Simulation summary

According to Boltzmann equation in r2SCAN, chalcopyrite CuGaS2 has a κ_L,max/κ_L,min at room temperature (r2SCAN, BTE) of 1.13, a lowest directional κ_L at room temperature (r2SCAN, phonon BTE) of 10.66 W/m·K, an average frequency-normalised phonon broadening at room temperature at the r2SCAN level of 2.8 % and a Tr(κ_L)/3 at room temperature from DFT (r2SCAN) and the Boltzmann transport equation of 11.11 W/m·K. Experiment gives it a thermal conductivity of 9.3 W/(m K) (295 K).
At the Boltzmann equation in r2SCAN+rVV10 level, the lithium manganese iodide LiMn3I8 (#166) (remark: without scattering by electrons or spins; metallic, and in good metals electrons carry most of the heat; the lattice part leaves out scattering by electrons, so may be too high) shows a κ_L,max/κ_L,min at room temperature (r2SCAN, BTE) of 3.33, a lowest directional κ_L at room temperature (r2SCAN, phonon BTE) of 0.47 W/m·K and a Tr(κ_L)/3 at room temperature from DFT (r2SCAN) and the Boltzmann transport equation of 1.20 W/m·K.
At the Boltzmann equation in r2SCAN level, the calcium cobalt nitride CaCoN (#131) (remark: without scattering by spins) shows a κ_L,max/κ_L,min at room temperature (r2SCAN, BTE) of 3.91, a lowest directional κ_L at room temperature (r2SCAN, phonon BTE) of 7.47 W/m·K and an average lattice thermal conductivity at room temperature (r2SCAN) of 21.9 W/m·K.
According to Boltzmann equation in r2SCAN, ordered CdSe0.8S0.2 (#156) has a κ_L,max/κ_L,min at room temperature (r2SCAN, BTE) of 1.21, a lowest directional κ_L at room temperature (r2SCAN, phonon BTE) of 4.86 W/m·K, a ⟨Γ/ω⟩ (phonon BTE, r2SCAN, 300 K) of 2.50 % and an average lattice thermal conductivity at room temperature (r2SCAN) of 5.5 W/m·K.